Computed values

r2SCAN run on Th6GaGe2 (I4/mcm, #140) finished: magnetization M = 0.00 Bohr magnetons per atom
HSE06 run on SrZrSe3 (Pnma, #62) finished: calculated VBM–CBM gap = 0.75 eV
r2SCAN run on LaMgSb (P4/nmm) finished: cell volume per atom = 28.4 Å³/atom
PBE run on CdV2O4 (I4_1/amd, #141) finished: enthalpy of formation = -1.89 eV/atom
r2SCAN run on 6H-perovskite Ba4Sb2O9 (P6_3/mmc, #194) finished: enthalpy of formation = -2.47 eV/atom
HSE06 run on CsRb2BiF6 (P21) finished: calculated smallest valence-to-conduction band separation at the same k-point = 6.42 eV
HSE06 run on CsTl2LaF6 (P-3m1, #164) finished: calculated smallest valence-to-conduction band separation at the same k-point = 5.44 eV, volumetric mass density = 6.01 g/cc, energy above the convex hull of competing phases = 47 meV atom⁻¹
r2SCAN run on KSnBi (P6_3mc, #186) finished: cell volume per atom = 38.7 Å³/atom
r2SCAN run on MnVS2 (R-3m, #166) finished: magnetization M = 0.00 Bohr magnetons per atom
r2SCAN+rVV10 run on Cs2LiVI6 (P-3m1, #164) finished: cell volume per atom = 38.3 Å³/atom
r2SCAN+rVV10 run on Ti3O4F4 (C2, #5) finished: volumetric mass density = 3.77 g/cc, crystal binding energy relative to isolated atoms = 6.19 eV/atom
r2SCAN run on BiCdO2Br (Cmcm, #63) finished: cell volume per atom = 19.4 Å³/atom
r2SCAN run on Ac2AgIn (Fm-3m, #225) finished: magnetization M = 0.00 Bohr magnetons per atom
HSE06+D3 run on Ta2BSe2 (P-3m1) finished: volumetric mass density = 10.53 g/cc
r2SCAN+rVV10 run on TlBiSe2 (P-3m1) finished: calculated VBM–CBM gap = 0.75 eV
r2SCAN run on GdScGe (I4/mmm) finished: maximum on-site magnetic moment = 7.32 μ_B, saturation magnetic polarisation Js = 1.33 T, magnitude of the spin polarization at the Fermi level = 62 %, lowest energy among non-FM spin configurations, referenced to FM = 59 meV per magnetic atom; vs experiment: saturation moment per atom 2.467 μB (magnetization at 70 kOe)
PBE run on Sc6Rh8Pt8Si7 (Fm-3m, #225), compare: elements finished: volume per atom (PBE) = 15.48 Å³/atom, formation energy (DFT-PBE) = -1.026 eV/atom
HSEsol run on Ba3CdS4 (I-43m, #217) finished: cell volume per atom = 26.1 Å³/atom
HSE06 run on LiSiON (Iba2, #45) finished: calculated smallest valence-to-conduction band separation at the same k-point = 6.33 eV
r2SCAN run on La2GeAs (Cmcm, #63) finished: cell volume per atom = 28.8 Å³/atom
r2SCAN run on RbBaCu2Te4 (P4mm, #99) finished: enthalpy of formation = -0.82 eV/atom
r2SCAN+rVV10 run on BaHgOSe (P6_3mc, #186) finished: proportion of oxygen p states at the valence band edge = 16 %
r2SCAN+rVV10 run on Li2Sr3CuP3 (P-62m, #189) finished: cell volume per atom = 21.7 Å³/atom
r2SCAN+U run on CaLa2VO6 (P21/c) finished: enthalpy of formation = -3.36 eV/atom